| compound | symmetry | lab value | functional | volume per atom [Å³/atom] |
|---|---|---|---|---|
| KMo3Te3 | #176 | - | SevenNet-0 (machine-learned potential) | 28.7 |
| face-centered cubic copper | - | volume = 11.49 Å³/atom (180 K, diffraction) | DFT (LDA) | 10.8 |
| BaLi2GeS4 | I-42m | - | PET-OMAD-S (machine-learned potential) | 21.9 |
| 4H-tin disulfide | #186 | - | PBE+D3(BJ) | 22.5 |
| Al2As5GaIn2 | #8 | - | MACE-MPA-0 (machine-learned potential) | 25.8 |
| AgP2Se6V | #5 | volume = 23.35 Å³/atom (diffraction) | rev-vdW-DF2 | 23.2 |
| H2KNa | #123 | - | DFT (PBE) | 18.8 |
| GeZnSnO4 | Imma | - | optB88-vdW | 13.4 |